DFT results

AsBrHg$_3$S$_4$ in P6$_3$mc, #186 by rVV10 -> calculated minimum direct band gap 1.43 eV
HgCr2Se4 in Fd-3m by r²SCANh -> calculated minimum direct band gap 0.70 eV; vs expt.: band gap = 0.84 eV (spinel, 300 K, optical measurements)
Ba$_2$GaSe$_4$ in P2$_1$/c, #14 by HSE06 -> calculated minimum direct band gap 2.04 eV; vs expt.: band gap = 1.63 eV (UV/vis/NIR diffuse reflectance)
AgCd2GaS4 in Pmn21 by r²SCANh -> calculated minimum direct band gap 2.24 eV; vs expt.: optical gap = 2.15 eV (orthorhombic, 300 K)
hexagonal Na$_3$Sb in P6$_3$/mmc, #194 by HSE06+D3 -> calculated minimum direct band gap 1.29 eV; vs expt.: band gap = 1.1 eV (hexagonal, n-type photocathode)
wolframite InO$_4$Ta by vdW-DF-cx -> calculated minimum direct band gap 3.84 eV
Be$_4$H$_2$O$_9$Si$_2$ in Cmc2$_1$, #36 by HSE06+D3 -> calculated minimum direct band gap 8.21 eV
alpha-CaF$_2$ by PBE0 -> calculated minimum direct band gap 10.39 eV; vs expt.: smallest direct gap = 11.7 eV (fluorite, single crystal, Γ15-Γ1 interband transition, above exciton peak, reflection spectra)
cubic perovskite KMnF3 in Pm-3m by optB86b-vdW -> calculated minimum direct band gap 2.66 eV
S$_4$Sc$_2$Zn in Fd$\bar{3}$m, #227 by rVV10 -> calculated minimum direct band gap 0.55 eV; vs expt.: optical gap = 2.1 eV (spinel, optical absorption)
monoclinic GaSe$_2$Tl in C2/c, #15, geometry from r2SCAN plus rVV10 nonlocal correlation by G₀W₀@HSE06 -> calculated minimum direct band gap 2.53 eV
antifluorite Mg$_2$Pb by r²SCANh -> calculated minimum direct band gap 1.03 eV
GeK$_4$P$_4$S$_{12}$ in C2/c, #15, geometry from r2SCAN plus rVV10 nonlocal correlation by PBE0 -> calculated minimum direct band gap 3.94 eV
NaS$_2$Yb in R$\bar{3}$m, #166, r²SCAN-relaxed geometry by HSE06 -> calculated minimum direct band gap 2.24 eV
Bi$_6$Cu$_3$IS$_{10}$ in Pnma, #62 by vdW-DF-cx -> calculated minimum direct band gap 0.60 eV
Ag$_2$KPS$_4$ in I$\bar{4}$2m, #121 by BLYP -> calculated minimum direct band gap 1.81 eV
berthierite (FeS$_4$Sb$_2$) by optB86b-vdW -> calculated minimum direct band gap 0.54 eV
CsIO$_3$ in R3m, #160 by vdW-DF2 -> calculated minimum direct band gap 2.98 eV; vs expt.: band gap = 4.2 eV (powder)
AsS$_4$Tl$_3$ fangite, geometry from r2SCAN plus rVV10 nonlocal correlation by an optimally tuned hybrid with spin-orbit coupling -> calculated minimum direct band gap 2.36 eV; vs expt.: band gap = 1.8 eV
Ba$_3$Bi$_2$O$_9$Te in P$\bar{3}$c1, #165 by vdW-DF2 -> calculated minimum direct band gap 2.02 eV
Tm2CdS4 in Fd-3m by revTPSS (remark: 4f levels left out) -> calculated minimum direct band gap 1.24 eV; vs expt.: optical gap = 2.4 eV (spinel, approximate, optical absorption)
1T-Se$_2$Sn by HSE06 -> calculated minimum direct band gap 1.86 eV; vs expt.: smallest direct gap = 1.62 eV (optical measurement)
yellow-phase CsI$_3$Sn in Pnma, #62, geometry from r2SCAN plus rVV10 nonlocal correlation by PBEsol-1/2 -> calculated minimum direct band gap 3.26 eV
cubic SnTe by r²SCAN0 -> calculated minimum direct band gap 0.80 eV; vs expt.: band gap = 0.18 eV
CaP$_2$Zn$_2$ in P$\bar{3}$m1, #164 by HSE06+D3 -> calculated minimum direct band gap 2.00 eV
F$_3$Ga in R$\bar{3}$c, #167 by HSE06 -> calculated minimum direct band gap 7.45 eV; vs expt.: band gap = 9.8 eV
F$_4$MgSr in P2$_1$, #4 by HSEsol -> calculated minimum direct band gap 9.09 eV
Be$_2$C in Fm$\bar{3}$m, #225 by PBE0 -> calculated minimum direct band gap 5.85 eV
Ba$_2$Cu$_3$NaS$_5$ in C2/m, #12 by PBE0 -> calculated minimum direct band gap 2.91 eV
Ag8GeS6 in Pna21 by HSE06+D3 -> calculated minimum direct band gap 1.52 eV; vs expt.: band gap = 1.39 eV (single crystal, photocurrent quantum yield spectra)
GeIn$_2$Na$_2$S$_6$ in Cc, #9 by HSE06+D3 -> calculated minimum direct band gap 3.38 eV; vs expt.: band gap = 3.17 eV (powder, 298 K, UV-vis diffuse reflectance)
orthorhombic GeS in Pnma by r²SCAN0 -> calculated minimum direct band gap 2.49 eV; vs expt.: smallest direct gap = 1.7 eV (single crystal, 20 K, photoreflectance)